Ba₂IrTaO₆ in Fm3̄m; r2SCAN; shear modulus μ 97 GPa; Young's modulus 247 GPa
BPSe₂S₂ in P1; r²SCAN+rVV10; shear modulus μ 28 GPa; Young's modulus 67 GPa
HfNF in Pbcm; r2SCAN; shear modulus μ 56.1 GPa; Young's modulus 149 GPa
MgZnS₂ in I4̄2d; r2SCAN; shear modulus μ 27 GPa; Young's modulus 71 GPa
ScGa₅(BO₃)₆ in P3̄; r2SCAN; shear modulus μ 110 GPa; Young's modulus 281 GPa
ZrAlSb in P4/nmm; r2SCAN; shear modulus μ 36 GPa; Young's modulus 96 GPa
lithium magnesium phosphate (LiMgPO₄) in Cmcm; r2SCAN; shear modulus μ 75 GPa; Young's modulus 185 GPa
AcB₂P₂O₂N₅ in Pmn2₁; r2SCAN; shear modulus μ 126 GPa; Young's modulus 299 GPa
aluminum tantalate (AlTaO₄) in I4₁md; r²SCAN+rVV10; shear modulus μ 130 GPa; Young's modulus 330 GPa
cobalt phosphosulfide (CoPS) in P2₁3; r2SCAN; shear modulus μ 139 GPa; Young's modulus 324 GPa
θ-CuAl2 in I4/mcm; r2SCAN; shear modulus μ 44 GPa; Young's modulus 116 GPa [measured: shear modulus = 41.4 GPa (4.2 K, ultrasonic pulse-echo), Young's modulus = 109.9 GPa (theta phase, 4.2 K, pulse-echo-overlap ultrasound)]
Ba2HfTiO6 in Fm-3m; r2SCAN; shear modulus μ 112 GPa; Young's modulus 277 GPa
alpha-PbO2-type magnesium fluoride; r2SCAN; shear modulus μ 53 GPa; Young's modulus 136 GPa [measured: MgF2 (P42/mnm): shear modulus = 53.9 GPa, Young's modulus = 137 GPa]
La3CuGeS7 in P63; r2SCAN; shear modulus μ 34 GPa; Young's modulus 86 GPa
LiYS₂ in R3̄m; r2SCAN; shear modulus μ 31 GPa; Young's modulus 77 GPa
thiospinel CuIr₂S₄ in Fd3̄m; r2SCAN; shear modulus μ 50 GPa; Young's modulus 133 GPa
Be2ThN2 in P-3m1; r2SCAN; shear modulus μ 175 GPa; Young's modulus 402 GPa
chalcopyrite NaPN₂; r2SCAN; shear modulus μ 93 GPa; Young's modulus 228 GPa
YTaON₂ in Ama2; r2SCAN; shear modulus μ 121 GPa; Young's modulus 302 GPa
ScCuSn in P63mc; r2SCAN; shear modulus μ 62 GPa; Young's modulus 152 GPa
PdAg₁₀Sb in C2/m; PBEsol; shear modulus μ 24 GPa; Young's modulus 67 GPa
TiFeOsSi in F4̄3m; r2SCAN; shear modulus μ 150 GPa; Young's modulus 379 GPa
ScBe₃AlC₃ in R3m; r2SCAN; shear modulus μ 168 GPa; Young's modulus 387 GPa
Si53Se in F-43m; r2SCAN; shear modulus μ 54 GPa; Young's modulus 135 GPa